DFT results

Compound, Space group, Functional, Remark, Result, observed
pyrochlore La2Hf2O7, Fd-3m, hybrid DFT (HSE06), -, calculated min. direct gap 5.95 eV; calculated Eg (with SOC) 5.87 eV; calculated density 7.95 g cm⁻³; formation energy ΔEcp relative to the most competing phases -66 meV/atom, "density 7.84 g/cm³ (pyrochlore); La2Hf2O7 (pyrochlore, Fd-3m): optical gap 5.55 eV (film, indirect, annealed at 950 C, transmittance Tauc plot)"
terbium disulfide (TbS2), "P21/c, no. 14", hybrid DFT (HSE06), 4f levels left out, calculated min. direct gap 1.86 eV; calculated Eg (with SOC) 1.03 eV, -
ZnHfO3, "R-3, no. 148", hybrid DFT (HSE06), -, calculated min. direct gap 5.99 eV, -
wolframite-type scandium orthotantalate, -, hybrid DFT (HSE06), -, calculated min. direct gap 5.83 eV; calculated Eg (with SOC) 5.82 eV; calculated density 6.91 g cm⁻³; formation energy ΔEcp relative to the most competing phases -68 meV/atom, -
Zn2Sn2As3N, "C2, no. 5", hybrid DFT (HSE06), -, calculated min. direct gap 0.28 eV; calculated Eg (with SOC) 0.25 eV; calculated density 5.79 g cm⁻³; formation energy ΔEcp relative to the most competing phases 109 meV/atom, -
Sr2Zn3O5, "Immm, no. 71", hybrid DFT (HSE06), -, calculated min. direct gap 2.61 eV; calculated Eg (with SOC) 2.01 eV, -
LaY2N3, "P61, no. 169", hybrid DFT (HSE06), -, calculated min. direct gap 1.90 eV; calculated Eg (with SOC) 1.91 eV, -
scheelite scandium orthovanadate, -, hybrid DFT (HSE06), -, calculated min. direct gap 4.12 eV; calculated density 4.26 g cm⁻³; formation energy ΔEcp relative to the most competing phases 47 meV/atom, "ScVO4 (I41/amd): optical gap 3.49 eV (77 K, lowest band of the luminescence excitation spectrum), density 3600 kg/m³"